* HfTe (P-6m2), at 2 GPa: r2SCAN volume 23.0 Å³/atom
* KGaO2 (I-42d): mBEEF volume 15.5 Å³/atom; vs measured: KGaO2 (Pbca): volume = 15.07 Å³/atom (diffraction)
* monoclinic Cd4Al2AsPN8 (Pm): PET-OMat-S (machine-learned potential) volume 12.9 Å³/atom
* rhombohedral Ti5Si (R32): PBEsol volume 15.7 Å³/atom
* rhombohedral Mg2PtZn3 (R-3m): PBEsol volume 15.7 Å³/atom
* CsYTe2 (P-3m1): SCAN+rVV10 volume 39.5 Å³/atom
* tetragonal HfPd6Zn (P4/mmm), +1.5% biaxial strain in the (001) plane: LDA volume 14.6 Å³/atom
* cubic HfRuIrGa (F-43m): TM volume 15.1 Å³/atom